Simulation summary

BaPbZr₂O₆ in Pmm2 (under +6.75% shear between [001] and [100]) was studied in MACE-MPA-0 (machine-learned potential), where its E_strain equals 11.69 meV per atom and its shear stress τ equals 3.739 GPa.

Within MACE-MPA-0 (machine-learned potential), CrMn₅GaGe in Amm2 (remark: doubtful: it relaxed to a cell whose proportions differ from the given one's by over 8%) is found to have an isotropic shear modulus μ (Hill approximation) of 61.91 GPa, a Young's modulus (Voigt–Reuss–Hill average) of 154.6 GPa, a Voigt-Reuss-Hill Poisson ratio ν_VRH of 0.249, a polycrystalline longitudinal sound velocity of 4.837 km/s, a shear sound speed (polycrystalline) of 2.798 km/s and a θ_D from the mean sound velocity of 400.4 K.

Au in Fm-3m (at 4 GPa) was studied in DFT (PBEsol), where its a-axis lattice constant equals 4.053 angstrom, its crystallographic density D_x equals 19.65 g/cm^3, its mean distance to the closest neighbouring atom equals 2.866 angstrom, its d_min(Au–first shell) equals 2.866 angstrom, its longest Au bond length in the first coordination shell equals 2.866 angstrom and its relative change in volume ΔV/V_0 equals -2.110 %. Experimentally, Au (fc cubic, Fm-3m) at ambient pressure has a density of 19.3 g/cm³ (293 K). Experimentally, Au (fcc, Fm-3m) at ambient pressure has a = 4.079 Å (298 K, X-ray diffraction).

Within DFT (r2SCAN), In3PAs2 in Pmm2 (+2% biaxial strain in the (001) plane, other dimensions held) is found to have a lowest zone-centre optic mode frequency (negative when imaginary) of 44.16 cm⁻¹.

ordered Ta₀.₅Nb₀.₅P in Imm2 was studied in DFT (PBEsol), where its bulk modulus equals 211 GPa.

GeSi4C5 in I-4m2 was studied in DFT (PBEsol), where its θ_D from the mean sound velocity equals 1018 K.

A sheet of Ti4N4Cl3Br was studied in DFT (PBE) (remark: doubtful), where its ionisation energy equals 6.46 eV.

Within PBE+U, Fe₂CrSi₂O₈ in P1̄ is found to have an a-axis lattice constant of 4.799 angstrom, a lattice constant b of 5.959 angstrom and a c of 10.39 angstrom.

Within DFT (PBEsol), 2H-AgGaO₂ in P6₃/mmc (remark: without LO-TO splitting) is found to have an ω_max(Γ) of 684 cm⁻¹. Experimentally, AgGaO2 (3-layer polytype, R-3m) has a highest zone-centre phonon of 674 cm⁻¹ (powder, Raman).

Within DFT (PBE), a freestanding sheet of SnZrSe₂Te₂ (strained +2.4% along both in-plane axes) (remark: doubtful) is found to have an electronic DOS in a window of about ±0.2 eV centered on the Fermi energy of 0.243 states/eV per atom.

Within HSEsol, BaSrHfSnO6 in F-43m is found to have a theoretical minimum direct band gap of 5.703 eV.

ordered InSe₀.₇₅S₀.₂₅ in P3m1 was studied in PBEsol+D3(BJ), where its theoretical minimum direct band gap equals 0.305 eV.

NiAl₂B₆ in C2/m was studied in DFT (PBEsol), where its electronic DOS in a window of about ±0.2 eV centered on the Fermi energy equals 0.225 states/eV per atom.

Within SevenNet-l3i5 (machine-learned potential), Ir5Ni3Ge4 in Pmm2 (remark: doubtful: it relaxed to a cell whose proportions differ from the given one's by over 8%) is found to have a lowest zone-centre optic mode frequency (negative when imaginary) of -60.96 cm⁻¹.

Within DFT (r2SCAN), zinc-blende GaN in F4̄3m (pressure: 6 GPa) is found to have an average volume per atom of 11.4 Å3/atom. In experiments on GaN (P63mc) at ambient pressure, the volume is 11.52 Å³/atom (diffraction).

Within DFT (PBEsol), InSc₂N₃ in I4/mmm is found to have a theoretical minimum direct band gap of 0.479 eV.